Calculated properties

We ran r²SCAN on the (10-1) facet of monoclinic Zr<sub>5</sub>N<sub>6</sub> (No. 12) and found that its vacuum work function is 2.59 eV. When the (001) facet of tetragonal Sr<sub>2</sub>Bi (No. 139) is calculated with r²SCAN, the vacuum work function is 2.07 eV. When the (110) facet of tetragonal Y<sub>2</sub>MgNi<sub>2</sub> (No. 127) (no spin) is calculated with r²SCAN, the vacuum work function is 3.30 eV. When the (10-2) facet of monoclinic La<sub>2</sub>IrGa (No. 11) is calculated with r²SCAN, the vacuum work function is 2.80 eV. We ran r²SCAN on the (110) surface of Ti5GaSb2 (I4/mcm) and found that its vacuum work function is 4.12 eV. When the (10-10) facet of rhombohedral Nb<sub>2</sub>W<sub>3</sub>Mo<sub>2</sub> (No. 166) is calculated with r²SCAN, the vacuum work function is 4.01 eV. We ran r²SCAN on the (321) facet of tetragonal Zr<sub>4</sub>TaAl<sub>3</sub> (No. 140) and found that its vacuum work function is 3.95 eV. When Sn (I41/amd) is measured, the work function is 4.42 eV. When the (101) facet of β-elemental tin (No. 141) is calculated with r²SCAN, the vacuum work function is 4.20 eV.